Simulation summary

Cl2 V1 in Fm-3m, no. 225
functional: DFT-PBE
volume: 20 Å^3/atom

fluorite CdF<sub>2</sub>, +1.6% equibiaxial strain in (001)
functional: PET-OMat-S (machine-learned potential)
volume: 14 Å^3/atom
observed: unstrained CdF2 (Fm-3m): volume 13.03 Å³/atom (diffraction)

F6 Ni1 Rb2 in Fm-3m, no. 225
functional: DFT-PBE
volume: 18 Å^3/atom
observed: volume 16.83 Å³/atom (diffraction)

Lu in P63/mmc
functional: DFT-PBE
volume: 29 Å^3/atom
observed: volume 29.69 Å³/atom (diffraction)

CrB-type NbB
functional: PET-MAD-S 1.6 (machine-learned potential)
volume: 11 Å^3/atom
observed: volume 11.39 Å³/atom (diffraction)

Mo1 P1 in P-6m2, no. 187
functional: DFT-PBE
volume: 15 Å^3/atom
observed: volume 14.35 Å³/atom (diffraction)

wurtzite AlN, -1% equibiaxial strain in (0001)
functional: PET-OMat-S (machine-learned potential)
volume: 10 Å^3/atom
observed: unstrained AlN (P63mc): volume 10.43 Å³/atom (diffraction)

Ba1 Ga1 H1 Sn1 in P3m1, no. 156
functional: DFT-PBE
volume: 25 Å^3/atom

beta-SrBr2 in Fm-3m
functional: PET-OMat-S (machine-learned potential)
volume: 35 Å^3/atom
observed: SrBr2 (P4/n): volume 32.22 Å³/atom (diffraction)

B2 TiTc
functional: DFT (LDA)
volume: 14 Å^3/atom
observed: volume 15.04 Å³/atom (diffraction)

delafossite CuAlO<sub>2</sub> in R-3m, no. 166, -1% equibiaxial strain in (0001)
functional: PET-OMat-S (machine-learned potential)
volume: 10 Å^3/atom
observed: unstrained CuAlO2 (R-3m): volume 10.04 Å³/atom (diffraction)

B2 CoAl in Pm-3m, at 9 GPa
functional: EAM (force field)
volume: 10 Å^3/atom